compound, symmetry, case, observed, method, result
Gd2MgBe2Si2O10, P21/c, -, -, r2SCAN meta-GGA, D_calc 5.34 g/cm³; E_hull (compound itself excluded from the hull) -23 meV/atom; cohesive energy of the solid 6.56 eV atom⁻¹
Pd2Ga, Pnma, -, -, r2SCAN meta-GGA, "minimum over directions of the r2SCAN phonon-limited resistivity ρ at 300 K 12.87 μΩ·cm; ratio of the largest to the smallest principal resistivity calculated with r2SCAN 2.63; phonon contribution to the electrical resistivity at 77 K (Ziman formula) 3.30 μΩ·cm; phonon-limited temperature coefficient of resistivity α (r2SCAN, 300 K) 0.350 % per K; r2SCAN Drude scattering time τ at 300 K 12.1 fs; ħω_p (r²SCAN) 4.86 eV"
monoclinic Bi3Fe2GaO9, "Cc, monoclinic", -, -, r²SCAN+U, shear modulus G 42 GPa; elastic modulus 112 GPa
Cs4Cu2Cd5S8, Pnc2, -, -, r2SCAN meta-GGA, formation energy per atom -0.97 eV atom⁻¹
Sr2LaSi5, Cmcm, -, -, r²SCAN+rVV10, atomic volume 23.2 Å3/atom
monoclinic SbOF, "P21/c, monoclinic", -, -, vdW-DF-cx, D_calc 5.31 g/cm³; E_hull (compound itself excluded from the hull) 5 meV/atom
tetragonal Mg3(SO4)2(OH)2, "P43212, tetragonal", -, -, r2SCAN meta-GGA, D_calc 2.77 g/cm³; E_hull (compound itself excluded from the hull) -25 meV/atom; cohesive energy of the solid 4.67 eV atom⁻¹
tetragonal LiInS2, "I41/amd, tetragonal", -, LiInS2 (Pna21): volume = 22.43 Å³/atom (diffraction), r2SCAN meta-GGA, atomic volume 19.0 Å3/atom
tetragonal Ta4PtP, "P4/mcc, tetragonal", -, -, r2SCAN meta-GGA, net magnetic moment μ 0.00 Bohr magnetons per atom
tetragonal LiPa2Os4Sn, "P4/mmm, tetragonal", -, -, r2SCAN meta-GGA, theoretical band-gap energy 0.00 eV
orthorhombic SiB2O5, "C2221, orthorhombic", -, -, r2SCAN meta-GGA, net magnetic moment μ 0.00 Bohr magnetons per atom
rhombohedral CaGaC3, "R-3m, rhombohedral", spin-orbit: if heavy, -, "phonons alone in r²SCAN, at 300 K", "phonon-limited electrical resistivity at 300 K 11.72 μΩ·cm; electron mean free path λ at 300 K (r2SCAN, with any SOC correction) 20.9 nm"